TaV2MoO6 (space group R3) / MS1 (remark: doubtful) / volume 11.2 Å³ per atom
cubic perovskite CsTaO3 / DFT-LDA / volume 13.4 Å³ per atom
PdSnSb2 (space group Cmmm) / GGA-PBEsol / volume 24.1 Å³ per atom
TcPd2PtO6 (space group Cmmm, #65) / r²SCAN / volume 11.2 Å³ per atom
Ta4GeC2P (space group P-6m2) / r2SCAN-L / volume 13.9 Å³ per atom
InGa2N2As (space group Imm2, #44) / r²SCAN / volume 16.0 Å³ per atom
HfIr2Pt (space group Cmmm, #65) / SCAN+rVV10 / volume 14.8 Å³ per atom
KZn2BO3Cl2 (space group R32, #155), +1.5% isotropic strain within the (0001) plane / HSE / volume 21.4 Å³ per atom
Ag3Co (space group I4/mmm, #139) / GGA-PBEsol (remark: not the ground state) / volume 15.3 Å³ per atom
CuAl2 (space group Immm, #71) / GGA-PBEsol / volume 14.3 Å³ per atom [measured: CuAl2 (I4/mcm): volume = 14.96 Å³/atom (diffraction)]
Pd2AuCu (space group P4/mmm, #123) / DFT-LDA / volume 14.0 Å³ per atom
Si3Ge2Sn (space group I-4m2, #119), -1.2% axial strain in the [001] direction / r²SCAN / volume 23.0 Å³ per atom
PdNi2Al (space group P4/mmm, #123), at 5 GPa / r²SCAN / volume 11.9 Å³ per atom
GaAlS2Se (space group Cm, #8), +1.2% axial strain in the [010] direction / r²SCAN / volume 23.2 Å³ per atom
fcc Ir (space group Fm-3m, #225) / rMS-RPBEl / volume 14.0 Å³ per atom [measured: volume = 14.15 Å³/atom (diffraction)]
PbGe (space group P63mc, #186) / TM (remark: doubtful: the cell isn't fully relaxed) / volume 31.3 Å³ per atom